At the DFT-HSE06 level, Na4PbO4 (space group P-1) shows a calculated band gap of 2.82 eV.

According to G0W0 with spin-orbit coupling, Ba2WO5 (space group P1, #1) has a calculated band gap of 5.34 eV. Experimentally, Ba2WO5 (Pnma) has a band gap of 3.9 eV (powder, UV-vis diffuse reflectance).

According to evGW0, Li4P2O7 (space group P-1, #2) has a calculated band gap of 10.00 eV.

At the DFT-r2SCAN level, CaO2 (space group I4/mmm, #139) shows a calculated band gap of 3.63 eV.

According to DFT-HSE06, C6H3O4N2Cl (space group P21/c) has a calculated band gap of 3.45 eV.

According to DFT-HSE06, Ba3Ag4As4 (space group Immm, #71) has a calculated band gap of 0.00 eV.

According to DFT-HSE06, Tl4SI2 (space group Pbam) has a calculated band gap of 1.58 eV.

At the G0W0 with spin-orbit coupling level, K2NaInSb2 (space group Cmce, #64) shows a calculated band gap of 1.36 eV.

At the DFT-HSE06 level, Cu2GeTeS2 (space group Cc, #9) shows a calculated band gap of 1.22 eV.

At the DFT-r2SCAN level, delafossite YCuO2 (space group R-3m, #166) shows a calculated band gap of 2.94 eV. When YCuO2 (phase not stated) is measured, the optical gap is 3.5 eV.

According to DFT-HSE06, As4Se4 (space group P21/c, #14) has a calculated band gap of 2.12 eV. Measurements on As4Se4 (amorphous) find an optical gap of 1.55 eV (298 K, glass; edge at 15% transmission, 0.178 cm thick (absorption about 8 cm-1), optical transmission).

According to DFT-r2SCAN, chalcopyrite-type LiPN2 has a calculated band gap of 4.35 eV.

At the DFT-HSE06 level, C15H14ON2 (space group P-1, #2) shows a calculated band gap of 4.91 eV.

At the DFT-HSE06 level, YAl2N3 (space group Cmc21, #36) shows a calculated band gap of 3.38 eV.

According to DFT-HSE06, MgZnSi2P4 (space group I-4) has a calculated band gap of 2.02 eV.

According to DFT-HSE06, As2O3 (space group P21, #4) has a calculated band gap of 4.31 eV. Measurements on As2O3 (monoclinic, P21/c) find a band gap of 4.0 eV.